DFT results

At the DFT-r2SCAN level, a (101̄1)-oriented film of Ag4 Au1 (about 10 Å thick ({733} on the underlying cubic axes), with Cu for the outermost Ag) shows a work function of 4.45 eV.

According to DFT-r2SCAN, orthorhombic Ca1 Zn1 in Cmcm, #63 has a cell length a of 4.205 angstrom, a unit cell dimension b of 11.17 angstrom and a unit-cell parameter c of 4.451 angstrom. Experimentally, it has a = 4.202, b = 11.61, c = 4.442 Å (quoted from ICSD entry 58944, on the paper's own axes).

At the HSEsol level, a neutral Sc-on-Mg antisite in hexagonal Mg2 Ni3 Sc3 in P6₃/mcm, #193 (32-atom cell) shows a N(E) within ~0.4 eV of EF of 0.635 states/eV per atom.

According to vdW-DF2, Sn replacing In (4-fold site) in monoclinic In3 Pd2 Sr2 in C2/m, #12 (1 in 12) (remark: doubtful: it includes the strain energy of another functional's geometry) has a substitution energy of -0.08 eV.